Simulation summary

We ran r2SCAN on ordered In0.5Ga0.5N (space group P-4m2) (at 10 gigapascals) and found that its computed band gap is 0.87 eV. In the lab, In0.5Ga0.5N (alloy, wurtzite, P63mc) shows a band gap of 1.75 eV (film, 295 K, optical absorption).

When CaZrGeO5 (space group P-1) is calculated with DD-RSH-CAM, the computed band gap is 7.41 eV.